Simulation summary

compound, space group, system, method, remark, result, experimental value
chalcopyrite-type ZnSiP2, -, "Ge_{Si}, 1 out of 8", HISS, -, theoretical widest gap in the density of states around E_F 2.285 eV; theoretical HOMO-LUMO gap 2.285 eV, "undoped ZnSiP2 (chalcopyrite, I-42d): band gap 2.07 eV (pseudodirect)"
Ni2SnSb, Pmmn, "(001) face, 13.5 Å thin film", r²SCAN, doubtful, work function φ 4.5 eV, -
ZrTiC, C2/m, -, GGA-PBEsol, -, enthalpy of formation -0.7 eV/atom, -
MgBe2N2, P-3m1, -, GGA-PBEsol, -, V/N 8 A^3/atom, volume 7.70 Å³/atom (diffraction)
PtNi3Al4, I4/mmm, -, r²SCAN, -, enthalpy of formation -0.8 eV/atom, -
NaLiTeF6, P312, -, GGA-PBEsol, -, direction-averaged optical dielectric constant 2.478; n_∞ (orientational average) 1.574, -
gray As, -, "Sn_{As}, 1 out of 54", rVV10, doubtful, substitution energy E_sub 0.0 eV, -
CuHg2AlSe4, I-4, "In_{Hg} (site 1 of 2), 1 out of 8", HSE06, -, theoretical widest gap in the density of states around E_F 0.780 eV; theoretical HOMO-LUMO gap 0.000 eV, -
TaNb2AlB8, P6/mmm, "Ta-site vanadium, 1 out of 4", r²SCAN+rVV10+SOC, -, substitution energy E_sub -0.2 eV, -
B-Ta2O5, C2/c, "(110) surface, 9.1 Å film", r²SCAN, -, ⟨d_NN⟩ 1.888 Å; slab thickness between the outermost nuclei 8.421 Å; min. internuclear distance 1.795 Å, -
CaAgTl2Al, F222, -, GGA-PBEsol, -, DOS near E_F (about ±0.4 eV) 0.354 states/eV per atom, -
Ca3Pd2Ga3Ge, P-62m, -, HSE06, -, theoretical electronic band gap 0.0 eV, -
Mo2S2SeTe, Pm, "sheet, 1 layer", r²SCAN, -, electron effective mass m* 0.55 mₑ, -
Ta11Ru, Immm, "(001) face, 20.6 Å thin film", GGA-PBEsol, -, work function φ 4.8 eV, -
Zn2SnO4, Cmmm, "(110) surface, 4.8 Å film", GGA-PBEsol, -, surface energy per unit area 0.5 J/m², -
ScTaN2, P6_3/mmc, "(11-20) face, 4.6 Å thin film", GGA-PBEsol, -, surface energy per unit area 3.1 J/m², -
IrB3, P6_3/mmc, "V_{Ir}^0, Ir-rich environment, 32 atoms per supercell", GGA-PBEsol, -, E_form 0.6 eV, -
Ca2HfO4, Pbam, "(100) face, 5.7 Å thin film", LDA, -, electron affinity (EA) 3.4 eV, -
WPtAu, P4/nmm, "(110) face, 9.8 Å thin film", GGA-PBEsol, -, surface energy per unit area 2.5 J/m², -
Eu5Bi3, P63/mcm, "K substituting for Eu (8-fold site), 1 in 20", GGA-PBEsol, -, length of lattice vector a 9.449 Å; unit cell dimension c 6.927 Å; mean dopant–neighbour distance over the 8 closest atoms 3.479 Å; ΔV/V (per-atom volumes) 1.234 %, -
ordered Ag2Zn0.5Cd0.5SiS2Se2, P1, -, HSE06, -, average distance from Cd to its 4 nearest neighbors 2.605 Å, -
Ba2Ti2O5, P4/mmm, -, GGA-PBEsol, -, DOS near E_F (about ±0.4 eV) 0.381 states/eV per atom, -
Ta6Mo, -, "(10-11) film, about 8 Å thick ({653} on the underlying cubic axes), with V for the outermost Ta", HSE12s, -, max. atomic spin moment m_s 2.391 μ_B, -
Zr3AlCN, P-3m1, "Hf_{Zr} (next to 3 C), 1 out of 18", GGA-PBEsol, -, substitution energy E_sub -0.1 eV, -
Rb2CN2, C2/m, "V_{Rb}^0, 35-atom supercell, referenced to the pure elements", SOGGA11, doubtful: it includes the strain energy of another functional's geometry, E_form 0.7 eV, -
Ta4Co5IrAl6, Fmm2, -, PET-OMat-S (machine-learned potential), -, enthalpy of formation -0.3 eV/atom, -
MoPtNi2, Pnma, "V_{Ni}^0 (site 1 of 2), 32-atom supercell, referenced to the pure elements", PET-OMat-S (machine-learned potential), -, E_form 1.6 eV, -
TiNbMo5, Fmm2, "Cr_{Mo} (site 4 of 5), 20% Cr substitution", r²SCAN, -, DOS near E_F (about ±0.4 eV) 0.818 states/eV per atom, -
CoNiAs, F-43m, "Mn_{Co}, 1 out of 8", GGA-PBEsol, -, DOS near E_F (about ±0.4 eV) 0.642 states/eV per atom, -
Mg7TiH16, Fm-3m, "Ti_{Mg}^0 (site 2 of 2), 24 atoms per supercell", r²SCAN, -, DOS near E_F (about ±0.4 eV) 0.098 states/eV per atom; net spin magnetisation per cell 2.273 μ_B; max. atomic spin moment m_s 0.637 μ_B, -
CaCoNiGe2, I-4m2, "(100) face, 4.0 Å thin film", optB88-vdW, -, DOS near E_F (about ±0.2 eV) 0.702 states/eV per atom; max. atomic spin moment m_s 0.001 μ_B, -
NiAl5, -, "(110) film, about 8 Å thick", LDA, -, DOS near E_F (about ±0.2 eV) 0.447 states/eV per atom, -